First-principles data

We ran HSE06 on the Ag-Cu-Ni-Sn compound AgCu3Ni2Sn2 (space group R-3m) and found that its computed band gap is 0.0 eV.

We ran PBEsol on a (100)-oriented orthorhombic perovskite cadmium metastannate surface (8.4 Å slab) and found that its computed band gap is 0.9 eV. Experimentally, bulk CdSnO3 (Pnma) has an optical gap of 3.0 eV (at an unstated temperature).

We ran HSE06 on the Ba-Zn-Bi compound Ba2ZnBi2 (space group Ibam) and found that its computed band gap is 0.6 eV.

We ran r2SCAN+rVV10 on PbCoO6At (space group P312) and found that its computed band gap is 0.4 eV.

When a (100) slab of La-Pt-Pd-Ga compound LaPtPdGa2 (space group P4/nmm) (4.3 Å slab) is calculated with HSE06, the computed band gap is 0.0 eV.

We ran r2SCAN on rock-salt indium mononitride (space group Fm-3m) and found that its computed band gap is 0.4 eV. Experimentally, InN (P63mc) has a band gap of 0.7 eV (approximate).

When the (110) surface of Y4PtIn3 (space group P4/mmm) (7.5 Å film) is calculated with HSE06, the computed band gap is 0.0 eV.

When a film with its surfaces parallel to the (100) planes of Nb-V-Mo compound Nb8V2Mo (thickness ≈ 8 Å, indices referred to the ordered cell, Ti substituted for the outermost V) is calculated with mBEEF, the computed band gap is 0.0 eV.

We ran HSE06+D3(BJ) on a freestanding sheet of Ti2SbTe2 (space group R-3m) (thickness of 3 layers) and found that its computed band gap is 0.0 eV.

When Ba2PbSr3B2N6 (space group I4mm) is calculated with PBEsol, the computed band gap is 0.6 eV.

We ran HSEsol on Y2InN (yttrium indium nitride) (space group Cmcm) and found that its computed band gap is 0.0 eV.

When ordered Sn0.75Si0.25O2 (space group P2/m) is calculated with r2SCAN, the computed band gap is 2.2 eV.

When ZnCd2S2Te (space group Imm2) is calculated with r2SCAN+D4+SOC, the computed band gap is 0.9 eV.

We ran HSE06 on a (11-20) slab of YSc2S3 (yttrium scandium sulfide) (space group P-3m1) (5.6 Å slab) and found that its computed band gap is 0.0 eV.

We ran r2SCAN on a (010) slab of Mg-Rh-Bi compound Mg5Rh6Bi (space group Cmmm) (13.2 Å slab) and found that its computed band gap is 0.0 eV.

We ran HISS on a (110) slab of Y-Pd-Cu compound Y3PdCu2 (space group P4/mmm) (9.7 Å slab) and found that its computed band gap is 0.0 eV.

We ran vdW-DF-cx on a (110) slab of Ru-Pt-Cu-Al compound Ru2PtCuAl2 (space group P4/mmm) (6.4 Å slab) and found that its computed band gap is 0.0 eV.

We ran HSEsol+SOC on Ir2PdSi2 (space group P4/mbm) and found that its computed band gap is 0.0 eV.

When ordered Sr2InAu3Sn0.5Ge3.5 (space group I-42m) is calculated with HSE06, the computed band gap is 0.0 eV.

We ran HSEsol on a (110) slab of Cr-Mn-Al compound CrMnAl2 (space group P4mm) (6.1 Å slab) and found that its computed band gap is 0.0 eV.

We ran PBEsol on the (010) surface of Sc3SiSe2 (space group C2/c) (11.4 Å film) and found that its computed band gap is 0.0 eV.

When ordered TiRhAs0.25P0.75 (space group P-43m) is calculated with DD-RSH-CAM, the computed band gap is 1.6 eV.

We ran r2SCAN on a (010)-oriented ordered Cd0.8Zn0.2S0.8Se0.2 surface (space group Imm2) (8.1 Å slab) and found that its computed band gap is 2.0 eV.

When the (010) surface of MgZn3O4 (space group Cmcm) (7.8 Å film) is calculated with LDA, the computed band gap is 0.4 eV. In experiments on Mg0.25Zn0.75O (alloy, wurtzite, P63mc), the band gap is 3.8 eV (film, 300 K, optical absorption).